Compound; Space group; System; Functional; Theoretical VBM–CBM gap [eV]; measured
ordered WSe₀.₂₅S₁.₇₅; R3m, rhombohedral; -; r2SCAN meta-GGA; 1.01; -
Bi₄Sb₄Se₆Te₅S; Pm, monoclinic; -; HSE06@PBE; 0.42; -
orthorhombic InS; Pnnm, orthorhombic; (001) face, 3.9-Å-thick slab; HSE06 hybrid DFT; 2.21; bulk InS (orthorhombic, Pnnm): band gap 2.07 eV (4.2 K)
BiAlO3; C2/m; (001) surface, 13.5 Å film; revTPSS; 1.66; -
HfSn2Te6; -; sheet; r2SCAN meta-GGA; 0.00; -
Pd₅Pt₃Se₈; P1, triclinic; -; DFT (PBEsol); 0.00; -
sanmartinite (ZnWO₄); -; (001) face, 12.3-Å-thick slab; HSE06@PBE; 4.58; -
CaMg₃Te₈; R-3, rhombohedral; -; PBE0@PBE; 2.69; -
B1 ZnO; -; (001) face, 12.8-Å-thick slab; HSE06@PBE; 2.55; bulk ZnO (phase not stated): band gap 3.4 eV (bulk, experimental value)
half-Heusler LiZnN; -; (110) face, 10.4-Å-thick slab; DFT (PBE); 0.54; bulk LiZnN (F-43m): band gap 1.91 eV (at an unstated temperature)
Al2InGaO6; R3; -; HSE06 hybrid DFT; 4.83; -
galena (PbS); Fm-3m; (001) surface, 17.7 Å film; r2SCAN+rVV10; 1.24; bulk PbS (Fm-3m): band gap 0.4 eV (bulk)
NaHg; Cmcm; (001) surface, 5.3 Å film; PBEsol+D3(BJ); 0.00; -
ZrS₂; P2₁/c, monoclinic; (010) face, 6.3-Å-thick slab; PBE0@PBE; 2.50; bulk ZrS2 (phase not stated): band gap 1.7 eV (bulk)
anatase TiO₂; I4₁/amd, tetragonal; (110) face, 6.7-Å-thick slab; HSE06 hybrid DFT; 3.61; bulk TiO2 (anatase, I41/amd): band gap 3.26 eV (powder, 300 K, UV-VIS-NIR reflection spectroscopy)
ordered Sc₀.₅Al₀.₅N; R-3m, rhombohedral; (11-20) face, 4.5-Å-thick slab; DFT (PBEsol); 0.17; -
GeNiSi; F-43m, cubic; (110) face, 3.9-Å-thick slab; DFT (PBEsol); 0.00; -
Ga2AlP3; Imm2; (010) surface, 11.7 Å film; HSE06@PBE; 1.87; -
SiGe5P6; -; sheet; HSE06@PBE; 2.31; -
GeSnSi₂O₈; P3, trigonal; -; DFT (PBEsol); 2.74; -
FeTeSe; Pmn2₁, orthorhombic; -; HSEsol; 1.26; -
Bi₂Sb₂Se₃Te₃; Cm, monoclinic; (010) face, 4.2-Å-thick slab; PBE+D3; 1.63; -
YTaO₄; P2₁/c, monoclinic; (010) face, 9.9-Å-thick slab; HSE06@PBE; 5.50; bulk YTaO4 (P2/c): band gap 5.1 eV (powder, absorption edge and luminescence excitation)
ordered Zn₀.₅Cd₀.₅S; P-4m2, tetragonal; -; DFT (PBE); 1.53; -